Simulation summary

Pt2 Se1 Te3 (010) in Cm (8.0-Å-thick slab) was studied in DFT (PBE), where its calculated band gap equals 0.00 eV.

A 2D sheet of Mo1 Nb1 Se4 in Cm (3-layer) was studied in DFT (PBE), where its calculated band gap equals 0.00 eV.

Within hybrid DFT (HSE06), Sr2ZrTiO6 in I4/m is found to have a calculated band gap of 4.13 eV.

When bulk Cl2 Nb1 S2 (C2/m) is measured, the band gap is 1.89 eV (single crystal, 298 K, indirect, optical absorption). A 2D sheet of Cl2 Nb1 S2 in C2/m (2-layer) was studied in DFT (PBE), where its calculated band gap equals 1.50 eV.

When In0.5Al0.5P (zincblende random alloy, F-43m) is measured, the smallest direct gap is 2.6 eV (film, low-temperature optical absorption). Within HSE06@PBE, Al1 In1 P2 in Pmc2_1 is found to have a calculated band gap of 2.20 eV.

Within DFT (PBE), Ga1 N3 Sc2 in P-3m1 is found to have a calculated band gap of 0.83 eV.

A (001) film of MgPt2Al (about 10 Å thick (on the ordered crystal's own axes)) was studied in DFT (r2SCAN), where its calculated band gap equals 0.00 eV.

When Cu1 I1 (sphalerite, F-43m) is measured, the band gap is 2.95 eV (298 K, direct). Within hybrid DFT (HSE06), Cu1 I1 in P3m1 is found to have a calculated band gap of 2.85 eV.

Within GW (G0W0@PBE), Li1 Na1 O6 Ta1 V1 in R3 is found to have a calculated band gap of 3.78 eV.

Measurements on LiNbO3 (R3c) find an optical gap of 3.8 eV (optical absorption). ferroelectric LiNbO3 was studied in HSE06@PBE, where its calculated band gap equals 5.46 eV.

Within rSCAN, Mo1 Si4 W1 (110) in Cmme (7.9-Å-thick slab) is found to have a calculated band gap of 0.00 eV.

Within DFT (r2SCAN), Mo1 O9 W2 in P-3m1 is found to have a calculated band gap of 0.60 eV.

Experimentally, bulk ZnSe (wurtzite, P63mc) has a band gap of 2.8 eV (300 K, direct). Within DFT (LDA), the (10-10) surface of wurtzite ZnSe in P63mc (7.0 Å film) is found to have a calculated band gap of 1.74 eV.

Within RPBE, BaSeS3 in P21/m is found to have a calculated band gap of 1.05 eV.

In1 O4 Sc1 Zn1 (11-20) in R3m (8.5-Å-thick slab) was studied in DFT (r2SCAN), where its calculated band gap equals 2.39 eV.

Within DFT (PBEsol), Co1 Si2 Ti1 Zr1 (100) in I-4m2 (7.6-Å-thick slab) is found to have a calculated band gap of 0.00 eV.

Ti3SnO8 in R-3 was studied in DFT (PBE), where its calculated band gap equals 1.62 eV.

Within DFT (PBE), ZnSiSe3 in R3c is found to have a calculated band gap of 0.00 eV.

Within hybrid DFT (HSE06), Al1 In2 O6 Sc1 in R3 is found to have a calculated band gap of 4.33 eV.

Within DFT (PBEsol), La2 Pb3 Si1 Zn6 in P-6m2 is found to have a calculated band gap of 0.00 eV.

Al1 In1 Sb2 (11-20) in P3m1 (9.1-Å-thick slab) was studied in DFT (PBE), where its calculated band gap equals 1.04 eV.

Measurements on As1 Li1 Se2 (Cc) find a band gap of 1.11 eV (powder). As1 Li1 Se2 in C2/m was studied in DFT (PBEsol) (remark: doubtful: the gap is so narrow that the bands may be crossed or inverted), where its calculated band gap equals 0.07 eV.

B1 Ca3 N3 (110) in P4/mmm (12.6-Å-thick slab) was studied in DFT (PBE), where its calculated band gap equals 0.74 eV.

A (010)-oriented slab of B1 Fe1 (~7 Å thick, outermost Fe replaced by Co) was studied in WC, where its calculated band gap equals 0.00 eV.

Experiment gives HoN (Fm-3m) a smallest direct gap of 1.48 eV (film, optical spectroscopy). Within DFT (PBEsol), the (001) surface of HoN in Fm-3m (4.8 Å film) is found to have a calculated band gap of 0.17 eV.

Experiment gives PbS0.5Se0.5 (alloy, Fm-3m) a band gap of 0.33 eV (300 K). Within DFT (PBEsol), Pb2 S1 Se1 in P4/nmm is found to have a calculated band gap of 0.16 eV.

Within r²SCAN+rVV10, a sheet of Pt3SeS5 in R3 (1 layer) is found to have a calculated band gap of 1.96 eV.

Within HSEsol, the (010) surface of Al3As2Sb in Imm2 (6.2 Å film) (remark: doubtful: so small a gap may close between the k-points) is found to have a calculated band gap of 0.09 eV.

In1 N2 Sc1 in P4/mmm was studied in DFT (PBE), where its calculated band gap equals 0.63 eV.

In the lab, bulk LiTaO3 (R3c) shows a band gap of 4.6 eV. Within DFT (PBEsol), ferroelectric LiTaO3 (11-20) in R3c (7.7-Å-thick slab) is found to have a calculated band gap of 3.13 eV.

In the lab, bulk MgGeO3 (Pbca) shows an optical gap of 5.68 eV (polycrystal, 295 K, diffuse reflectance). perovskite MgGeO3 (001) in Pnma (9.9-Å-thick slab) was studied in HSE06@PBE, where its calculated band gap equals 3.59 eV.

Within DFT (r2SCAN), the (010) surface of Y2Sc3AlN6 in C2/m (9.7 Å film) is found to have a calculated band gap of 1.06 eV.